Simulation summary

## Ba3ScPb2O9 (P-3m1), Cd substituting for Pb, 1 in 4
PET-OMAD-S (machine-learned potential) results
substitutional energy: 2.50 eV

## HgRhF6 (R-3)
DFT-LDA results
highest spin moment of any atom: 0.624 μ_B

## WTiO4(001) (P21), 5.1 Å film
HISS+SOC results
calculated bandgap energy: 1.67 eV

## CdHg3ZnTe5(11-20) (R3m), 9.1 Å film
r²SCAN+D3(BJ) results
valence band maximum below the vacuum level: 5.27 eV

## Zr2Pd2Au(001) (Cmcm), 9.7 Å film
DFT (r2SCAN) results
work function Φ: 4.01 eV

## ordered Sn0.25Si0.25Ge0.5 (Imm2)
DFT (r2SCAN) results
volume per atom: 24.9 A^3/atom

## MgCd2SeTe2 (P1), Sb substituting for Se (next to 2 Cd and 2 Mg), 1 in 6
SevenNet-0 (machine-learned potential) results
substitutional energy: 1.44 eV

## BaTiP2S8 (P-3)
DFT (PBEsol) results
calculated largest gap near E_F: 0.733 eV
calculated electronic gap between occupied and empty levels: 0.733 eV

## ZrMo2O8 (P-3m1), Zn substituting for Mo, 16.7% Zn
HSE06+D3(BJ) results
calculated largest gap near E_F: 1.710 eV
calculated electronic gap between occupied and empty levels: 0.233 eV
net magnetic moment of the simulation cell (spin only): 4 μ_B
highest spin moment of any atom: 1.528 μ_B

## Ba4CaNb3O12 (Im-3m), tantalum-on-niobium substitution, 1 in 6
DFT (PBEsol) results
electronic density of states near the Fermi level (within about 0.4 eV): 0.251 states/eV per atom

## Ti6CSb (R-3), tin-on-antimony substitution, 1 in 4
MS-B86bl results
remark: doubtful: it includes the strain energy of another functional's geometry
substitutional energy: 0.33 eV

## Co3Si (Pm-3m), neutral cobalt vacancy, 32-atom cell
hybrid DFT (HSE06) results
electronic density of states near the Fermi level (within about 0.4 eV): 0.230 states/eV per atom
degree of spin polarisation around E_F: 7.24 %
net magnetic moment of the simulation cell (spin only): 38.72 μ_B
highest spin moment of any atom: 1.822 μ_B

## Ta2NbVN4(11-20) (P-6m2), 5.8 Å film
r²SCAN+rVV10 results
remark: doubtful: it includes the strain energy of another functional's geometry
surface energy σ: 3.38 J/m2

## WMo6 (I4/mmm)
PET-MAD-S 1.6 (machine-learned potential) results
Voigt–Reuss–Hill shear modulus: 102.6 GPa
VRH-averaged elastic modulus E: 259.9 GPa
elastic stiffness coefficient c11: 324.8 GPa
elastic stiffness coefficient c12: 116.3 GPa
elastic stiffness coefficient c13: 115.9 GPa
elastic stiffness coefficient c33: 324.6 GPa

## tetragonal HfO2(101), 5.8 Å film
GW (G0W0@r²SCAN) results
calculated bandgap energy: 6.73 eV
expt.: bulk HfO2 (P21/c): band gap = 5.9 eV

## Ga4AlBAs4Sb2 (Cm)
BEEF-vdW results
remark: doubtful: the gap is so narrow that the bands may be crossed or inverted
calculated bandgap energy: 0.09 eV

## CrAu6In (P4/mmm), cobalt-on-chromium substitution, 1 in 4
DFT (r2SCAN) results
remark: not the ground state
lattice parameter along the a axis: 4.180 Å
lattice parameter c: 8.087 Å
avg. dopant–NN distance (12 neighbors): 2.874 Å
change in cell volume per atom: -0.514 %

## ordered VSe0.75S1.25 (Cm)
rVV10 results
mean nearest-neighbour (NN) distance of selenium for a coordination number of 3: 2.518 Å
mean nearest-neighbour (NN) distance of sulfur for a coordination number of 3: 2.376 Å

## LaPtGaN (P4/nmm), neutral gallium-on-platinum antisite, 32-atom cell
TPSS results
electronic density of states near the Fermi level (within about 0.4 eV): 0.338 states/eV per atom

## rock-salt ThN(001) (Fm-3m), 10.2 Å film
DFT (r2SCAN) results
surface energy σ: 1.21 J/m2

## Zn2Cr3AlSe8 (R-3m), neutral Zn-on-Cr antisite, 28-atom cell, from the pure elements
r²SCAN+rVV10 results
remark: doubtful: it includes the strain energy of another functional's geometry
formation energy: 1.67 eV

## BaPd2Bi3 (R-3m), neutral interstitial nitrogen, 24-atom cell, from the pure elements
DFT-LDA results
remark: doubtful: it includes the strain energy of another functional's geometry
formation energy: 2.69 eV

## Ni4Cu (I4/mmm)
DFT-LDA results
total magnetic moment per atom: 0.42 μB/atom

## Cs2RuCl6 (Fm-3m)
r²SCAN+D3(BJ) results
highest spin moment of any atom: 1.417 μ_B

## HfTeSe4 (P2/m), two-dimensional crystal, 1 layer
vdW-DF2 results
calculated bandgap energy: 1.04 eV

## Pb4SnS2Se3 (R3m), chlorine-on-selenium substitution (site 3 of 3), 1 in 12
DFT (PBEsol) results
substitutional energy: -0.30 eV

## Sc5Ge3 (P63/mcm), Sn substituting for Ge, 1 in 12
hybrid DFT (HSE06) results
electronic density of states near the Fermi level (within about 0.4 eV): 0.423 states/eV per atom

## Cd8SSe2Te5 (Pmm2), antimony-on-tellurium substitution (site 1 of 3), 1 in 10
hybrid DFT (HSE06) results
remark: doubtful
calculated largest gap near E_F: 0.735 eV

## HoMn2Si2 (I4/mmm)
hybrid DFT (HSE06) results
electronic density of states near the Fermi level (within about 0.4 eV): 0.256 states/eV per atom
degree of spin polarisation around E_F: -27.46 %
highest spin moment of any atom: 3.983 μ_B

## ZrNb3CN3 (P3m1), neutral carbon-on-nitrogen antisite (site 1 of 3), 32-atom cell
hybrid DFT (HSE06) results
electronic density of states near the Fermi level (within about 0.4 eV): 0.319 states/eV per atom

## TiNbAl (P63/mmc)
hybrid DFT (HSE06) results
remark: doubtful: it includes the strain energy of another functional's geometry
E_f: -0.41 eV atom⁻¹

## BaLaNO (Pca21), neutral interstitial nitrogen, 32-atom cell
r²SCAN0 results
calculated largest gap near E_F: 2.371 eV
calculated electronic gap between occupied and empty levels: 2.371 eV
net magnetic moment of the simulation cell (spin only): 1 μ_B
highest spin moment of any atom: 0.278 μ_B